When ThBeN₂ (R3̄m) is calculated with r2SCAN+rVV10, the mean atomic volume is 16.3 Å³ per atom.

When CsBrF2 (P4/mmm) is calculated with HSE06, of the electrons alone, at long wavelengths, the Δn is 0.201 and the index of refraction (n) is 1.507.

We ran HSE06 on In2(BF4)F (Pnnm) and found that its calculated electronic band gap is 3.96 eV.

We ran r²SCAN on CrNiB3 (Cmcm) and found that its theoretical density is 6.08 g/cm3, its cohesive energy is 5.65 eV atom⁻¹ and its D(E_F) is 0.286 per eV per atom.

When NiW₂TiB₃ (Cmc2₁) is calculated with r2SCAN+rVV10, the theoretical density is 11.81 g/cm3, the formation energy ΔE_cp relative to the most competing phases is 19 meV atom⁻¹, the cohesive energy is 7.15 eV atom⁻¹ and the D(E_F) is 0.36 per eV per atom.

When GaFeTl₂Se₄ (Cm) is calculated with r2SCAN+rVV10, the formation energy from the elements is -0.51 eV atom⁻¹.

We ran r²SCAN on Bi₂Rh₆Cs₃As₄ (I4/mmm) and found that its √⟨v_F²⟩ is 5.22 10⁵ m/s and its middle plasma frequency divided by the lowest is 5.3.

When AlZnCu (P6̄2m) is calculated with PBE, the formation energy from the elements is -0.07 eV atom⁻¹.

Experimentally, Be13Lu (Fm-3c) has a density of 3.681 g/cm³ (X-ray density). When Be₁₃Lu (Fm3̄c) is calculated with r²SCAN, the theoretical density is 3.77 g/cm3, the formation energy ΔE_cp relative to the most competing phases is -76 meV atom⁻¹, the cohesive energy is 4.03 eV atom⁻¹ and the D(E_F) is 0.17 per eV per atom.

We ran optB86b-vdW on RuOsO2Br4 (C2/m) and found that its formation energy ΔE_cp relative to the most competing phases is -3 meV atom⁻¹ and its D(E_F) is 0.25 per eV per atom.

We ran r2SCAN, of the electrons alone, at long wavelengths on AuKSe (Cmcm) and found that its Δn is 0.525 and its index of refraction (n) is 2.203.

We ran DD-RSH-CAM with spin-orbit coupling on GaCuI₄ (I4̄) and found that its offset of the lowest direct gap above the band gap calculated with DD-RSH-CAM is 0.20 eV.

We ran r²SCAN on CsCl-type ZnLu and found that its phonon-limited resistivity at 300 K along the most conductive direction (r2SCAN) is 19.95 μΩ-cm, its ρ_max/ρ_min over crystal directions in r2SCAN is 1, its resistivity due to phonon scattering at 77 K, calculated with Ziman's formula is 3.72 μΩ-cm, its r2SCAN relative temperature coefficient of the electron-phonon resistivity, d(ln ρ)/dT, at 300 K is 0.35 % per K, its r2SCAN Drude scattering time τ at 300 K is 9.0 fs and its intraband plasma energy at the r2SCAN level is 5.21 eV.

When hexagonal MnNiGa (P63/mmc) is calculated with r²SCAN, the magnetic moment is 1.33 μB per atom.

When RbInO₄H₄ (C2) is calculated with PBEsol, the calculated minimum direct band gap is 3.48 eV.

When δ-HgTi₃ is calculated with r²SCAN, the formation energy from the elements is -0.11 eV atom⁻¹.

We ran HSE06 on Hg₃AsS₄Cl (P6₃mc) and found that its calculated minimum direct band gap is 2.72 eV.

We ran r²SCAN on YB₂C₂ (P4/mbm) and found that its formation energy from the elements is -0.54 eV atom⁻¹.

We ran Boltzmann equation in PET-MAD (on a structure that the potential relaxed and DFT didn't) on ZrBiLaO₆ (P312) (temperature: 300) and found that its phonon mean-free-path at a normalised accumulated thermal conductivity of 0.5 at 300 K (Peierls–Boltzmann equation, ML interatomic potential) is 26.6 nm.

We ran r²SCAN on Th₂K₂P₃F (R3̄m) and found that its calculated electronic band gap is 1.28 eV.

When spinel-type dilithium molybdate is calculated with r²SCAN (remark: without LO-TO splitting), the highest optical phonon frequency at Γ is 910 cm^-1.

When In₄RhMgLa (P4/mmm) is calculated with PBE, the formation energy from the elements is -0.43 eV atom⁻¹.

We ran r²SCAN on Cu₂Pd₃Ge₄ (P6₃/mmc) and found that its formation energy from the elements is -0.14 eV atom⁻¹.

When Ga₂PtNa (Fm3̄m) is calculated with r²SCAN, the theoretical density is 9.39 g/cm3, the formation energy ΔE_cp relative to the most competing phases is 134 meV atom⁻¹, the cohesive energy is 3.50 eV atom⁻¹ and the D(E_F) is 0.25 per eV per atom.

When NdV2O6(IO3) (Pbcm) is calculated with r²SCAN, the electronic dielectric constant is 4.22, the wavenumber of the softest optical phonon is 45 cm^-1, the top of the phonon spectrum at Γ with the LO–TO correction applied is 1025 cm^-1, the refractive index for light polarised along the slowest principal axis is 2.12 and the maximum principal value of the vanadium Born effective charge tensor is 5.98 e.

When CeMg2Si2-type Pd₂BaAs₂ is calculated with r²SCAN, the highest Γ-point phonon frequency without LO–TO splitting is 216 cm^-1, the wavenumber of the softest optical phonon is 74 cm^-1 and the frequency ω for in-phase motion of barium and its periodic copies is 73 cm^-1.

We ran r2SCAN+rVV10 on TaCs₃Te₄ (I4̄3m) and found that its formation energy from the elements is -0.98 eV atom⁻¹.

When BeZrSi (P6̄m2) is calculated with r²SCAN, the formation energy from the elements is -0.78 eV atom⁻¹.

Experimentally, Li2Se (Fm-3m) has a volume of 18.05 Å³/atom (diffraction). We ran r²SCAN on dilithium selenide (P4/nmm) and found that its mean atomic volume is 17.0 Å³ per atom.

When Ba₂SbI (R3̄m) is calculated with r2SCAN+rVV10, the mean atomic volume is 45.2 Å³ per atom.

When Zr3CON (Imm2) is calculated with PBEsol, the electron-phonon resistivity at 300 K along the direction of highest conductivity is 11.68 μΩ-cm, the resistivity anisotropy ρ_max/ρ_min is 2.31 and the electrical resistivity of a square nanowire 8 nm wide at 300 K is 17.7 μΩ-cm.

We ran PBEsol, at 300 K with vibrations on MnRu₂Sb (Fm3̄m) and found that its V(300 K) from PBEsol including phonons is 14.75 Å³ per atom.